DFT results

PBE gives Ga<sub>3</sub>AlO<sub>6</sub> (R3) (under biaxial strain of +1.5% in the (0001) plane) a m<sub>h</sub>* (harmonic average over directions) of 1.706 m_0, an E(ε) − E(0) of 5.801 meV per atom and an average in-plane stress (σ<sub>xx</sub> + σ<sub>yy</sub>)/2 (tensile > 0) of 6.549 GPa.

PBE predicts that MgMn<sub>4</sub>Ge (Pmc2<sub>1</sub>) has a volume per atom of 13.8 Å³/atom.

SevenNet-0 (machine-learned potential) predicts that HfZr<sub>2</sub>TiO<sub>8</sub> (C222) (under biaxial strain of +2.4% in the (001) plane) has a volume per atom of 14.2 Å³/atom.

SevenNet-0 (machine-learned potential) predicts that PbRu3O8 (Cmmm) (-1.5% biaxial strain in the (001) plane, other dimensions held) has an E(ε) − E(0) of 6.189 meV per atom and an average in-plane stress (σ<sub>xx</sub> + σ<sub>yy</sub>)/2 (tensile > 0) of -5.777 GPa.

mBJ gives LiAuS<sub>2</sub> (Pnnm) (remark: doubtful) a m<sub>h</sub>* (harmonic average over directions) of 1.790 m_0.

GFN1-xTB (tight binding) predicts that GeTi<sub>3</sub>O<sub>8</sub> (P312) (uniaxial strain ∥ [0001]: -3%) has a m<sub>e</sub>* of 2.27 m_0.

GFN1-xTB (tight binding) gives Ga<sub>10</sub>P<sub>8</sub>SbAs (Pm) a volume per atom of 23.2 Å³/atom.

TPSS gives hexagonal gallium nitride (uniaxial strain ∥ [1-100]: -2%) a calculated VBM–CBM gap of 1.83 eV. In experiments on unstrained GaN (hexagonal, P63mc), the band gap is 3.4 eV.

vdW-DF gives Ag<sub>2</sub>Sn<sub>3</sub> (P-3m1) (uniaxial strain ∥ [11-20]: -3%) a calculated VBM–CBM gap of 0.00 eV.

PBEsol gives YGdO<sub>3</sub> (P3m1) a ΔE<sub>f</sub> of -3.60 eV atom⁻¹.

PBEsol predicts that PtPdSi (F-43m) has a bulk modulus B<sub>0</sub> of 207 GPa.

PBEsol predicts that LiCuO<sub>2</sub> (C2/m) has a ΔE<sub>f</sub> of -1.16 eV atom⁻¹.

SevenNet-l3i5 (machine-learned potential) predicts that GeSnO4 (Pmn21) has a volume per atom of 11.2 Å³/atom.

HSE06@PBE predicts that hexagonal H<sub>4</sub>NF (+2.25% [1-100]/[0001] shear strain) has a calculated minimum direct band gap of 8.233 eV.

LDA gives TiCo<sub>3</sub> (I4/mmm) a density of states within about 0.2 eV of the Fermi energy of 1.438 states/eV per atom, an average v<sub>F</sub> of 2.014 10⁵ m/s, a spin polarisation of the electronic states near the Fermi level of -47.04 % and a largest local spin magnetic moment μ<sub>spin</sub> of 1.073 μ_B.

PBEsol predicts that TiCrC<sub>2</sub> (R-3m) (remark: without LO-TO splitting) has a top zone-centre optical mode of 734 cm⁻¹.

PBEsol predicts that Li2BrCl (R-3m) has a calculated VBM–CBM gap of 5.04 eV.

PET-MAD-S 1.6 (machine-learned potential) predicts that Sc3AlN4 (I4/mmm) (+1% biaxial strain in the (001) plane) has a volume per atom of 10.8 Å³/atom.

PBEsol predicts that La<sub>2</sub>ScAlO<sub>6</sub> (I4/m) (under biaxial strain of +1.6% in the (001) plane) has a strain along the (001) plane normal of -0.968 %.

LAK gives In<sub>3</sub>NSb<sub>2</sub> (P3m1) (remark: doubtful: it includes the strain energy of another functional's geometry) a ΔE<sub>f</sub> of 0.10 eV atom⁻¹.

PBEsol predicts that a 2D sheet of indium monotelluride has a ⟨d<sub>NN</sub>⟩ of 2.804 Å, a thickness between the outermost atoms of 5.551 Å, an a of 4.286 Å and an average Te-site bond length (3 nearest neighbors) of 2.839 Å.

EAM (force field) gives PdAu3 (I4/mmm) a volume per atom of 16.4 Å³/atom.

PBE+D3(BJ) predicts that copper antimony disulfide (Pmn2<sub>1</sub>) (at the lattice parameters of CuSbSe<sub>2</sub>) (remark: doubtful: the gap is so narrow that the bands may be crossed or inverted) has a calculated minimum direct band gap of 0.250 eV. When unstrained CuSbS2 (orthorhombic chalcostibite, Pnma) is measured, the smallest direct gap is 1.41 eV (powder, UV-VIS-NIR diffuse reflectance).

PBEsol gives RbKAs<sub>2</sub>F<sub>12</sub> (P-1) (under biaxial strain of +1.6% in the (001) plane) a volume per atom of 15.5 Å³/atom.